Calculated properties

At the WC level, Zr4AuIn3 in P4/mmm shows a density of states within about 0.2 eV of the Fermi level of 0.629 states/eV per atom.

According to HISS, In3BP3As in Cm has a calculated band gap of 1.03 eV.

According to DFT-PBEsol, YNiAg in Cmcm has a density of states within about 0.2 eV of the Fermi level of 0.678 states/eV per atom, a shear modulus (Hill average) of 32.75 GPa, a Young's modulus (Hill average) of 88.76 GPa, a Drude plasma energy (mean over directions) of 3.734 eV, a resistivity times mean free path, ρλ (mean over directions) of 15.28 10⁻¹⁶ Ω m² and a Poisson's ratio (Hill average) of 0.355.

According to HSE06+D3, γ-H4NBr in P4/nmm (-0.75% uniaxial strain along [100]) has a lattice constant c of 4.115 Å, a density of 2.426 g/cm³, a mean distance to the nearest neighbour of 1.253 Å, a shortest distance from H to its first shell of neighbours of 1.032 Å, a longest distance from H to its first shell of neighbours of 1.032 Å and a mean transverse strain of 0.218 %. Measurements on unstrained H4NBr (B2, Pm-3m) find a density of 2.431 g/cm³. Measurements on unstrained H4NBr (γ, P4/nmm) find c = 4.043 Å.

According to DFT-PBEsol, Ba2Sb2S5 in P2_1/c has a hole mass (harmonic mean over directions) of 0.755 m_e, a shear modulus (Hill average) of 16.39 GPa, a Young's modulus (Hill average) of 41.20 GPa, a Poisson's ratio (Hill average) of 0.257 and a longitudinal speed of sound in a polycrystal of 3.309 km/s.

According to DFT-HSE06, chalcopyrite copper indium telluride has a calculated band gap of 1.03 eV. When CuInTe2 (I-42d) is measured, the band gap is 0.95 eV.

At the DFT-HSE06 level, Bi4Se3O4 in Amm2 shows a calculated band gap of 1.24 eV.

According to DFT-r2SCAN, W3V2C5 in P-6m2 has an energy of formation of -0.22 eV per atom.

At the PET-MAD-S 1.6+D3(BJ) (machine-learned potential) level, Sc2H2FBr3 in P3m1 shows an energy of formation of -1.96 eV per atom.

At the DFT-PBEsol level, silicon ditelluride in I-42d shows a lowest optical phonon at the zone centre (negative if imaginary) of 40.71 cm⁻¹, a mean lattice thermal conductivity at 300 K of 1.538 W/(m K), a lattice thermal conductivity across the c axis at 300 K of 1.355 W/(m K), a lattice thermal conductivity along the c axis at 300 K of 1.905 W/(m K) and a mean lattice thermal conductivity at 300 K with a single isotope of each element of 1.573 W/(m K).

At the DFT-PBEsol level, Cu4ZrS4 in I-42m (-1.6% biaxial strain in the (110) plane) (remark: without LO-TO splitting) shows a top optical phonon of 460 cm⁻¹.

At the DFT-HSE06 level, MgYNi2Si2 in P-3m1 (remark: doubtful: it includes the strain energy of another functional's geometry) shows an energy of formation of -0.67 eV per atom.